## SrMn3Sn4O12 (Im-3)
DFT-r2SCAN results
maximum local spin moment: 4.540 Bohr magnetons

## Cd3BN3 (P4/mmm)
DFT-r2SCAN results
N(E) within ~0.2 eV of EF: 0.076 states/eV per atom

## SnGeO4 (P-421m)
PET-MAD-S 1.6+D3(BJ) (machine-learned potential) results
G_Hill: 115.2 GPa
Young's modulus E in the Hill approximation: 294.4 GPa
c11: 278.2 GPa
c12: 177.8 GPa
c13: 157.8 GPa
c33: 499.3 GPa

## Nb2WCN2 (Pm)
DFT-r2SCAN results
N(E) within ~0.2 eV of EF: 0.172 states/eV per atom

## SnSi4C5 (I-4m2)
PET-OMat-S (machine-learned potential) results
lowest optical-branch frequency at the BZ center (negative for an imaginary mode): 137.6 cm^-1

## Al3PAs2 (P3m1)
DFT-r2SCAN results
theoretical band gap: 1.76 eV

## 27R-SiC (R3m), +1.5% uniaxial strain along [0001]
DFT-PBEsol results
ΔE vs. the undeformed cell: 3.798 meV per atom
uniaxial stress (tension positive): 7.795 GPa

## Ta2ScAlO8 (P2), +3% uniaxial strain along [001]
DFT-PBEsol results
maximum first-shell Sc–neighbour separation r_max: 2.126 Å
average Poisson strain: -0.846 %

## pyrargyrite (Ag3SbS3) (R3c), at 2 GPa
DFT-PBE results
reciprocal of the direction-averaged inverse hole effective mass: 0.458 m0

## AlGa2InAs4 (Pm)
DFT-PBEsol results
minimum distance from As to its nearest neighbors: 2.443 Å
maximum first-shell As–neighbour separation r_max: 2.619 Å

## TaNbMo2Co12 (P-6m2)
PET-OMat-S (machine-learned potential) results
atomic volume: 11.7 A^3/atom

## WVSe4, 2D sheet
r2SCAN+rVV10 results
electron work function: 5.62 eV

## MgCa2Li (Fm-3m), -1.5% biaxial strain in the (001) plane
DFT-PBE results
crystal density: 1.483 g/cc
mean nearest-neighbor separation: 3.436 Å
minimum distance from Li to its nearest neighbors: 3.436 Å
maximum first-shell Li–neighbour separation r_max: 3.436 Å
out-of-plane strain normal to (001): 2.289 %

## gallium arsenide, on the lattice of GaP
PBE0 results
theoretical min. direct gap: 2.576 eV
measured: unstrained GaAs (F-43m): band gap 1.42 eV (300 K, bulk)

## wurtzite aluminum antimonide (P63mc), at 0.5 GPa
DFT-PBE results
G_Hill: 28.29 GPa
Young's modulus E in the Hill approximation: 71.79 GPa
c11: 93.45 GPa
c12: 35.41 GPa
c13: 25.14 GPa
measured: AlSb (zincblende, F-43m) at ambient pressure: shear modulus 31.1 GPa (isotropic polycrystal average), Young's modulus 79.4 GPa (isotropic polycrystal average)

## mercury indium selenide (Aem2)
MACE-MPA-0 (machine-learned potential) results
atomic volume: 30.7 A^3/atom
measured: HgIn2Se4 (I-4): volume 28.00 Å³/atom (diffraction)